DFT results

Task: estimate the HSEsol result for GeSe (P6_3mc, #186).
Answer: theoretical band gap 1.26 eV
In the lab, GeSe (Pnma) shows a band gap of 1.0 eV (single crystal, optical absorption).

Q: What does LAK give for AgAlO2 (Pna2_1, #33) (-2.4% equibiaxial strain in (010))?
A: The theoretical band gap is 1.47 eV.
In experiments on unstrained AgAlO2 (orthorhombic β, Pna21), the band gap is 2.95 eV.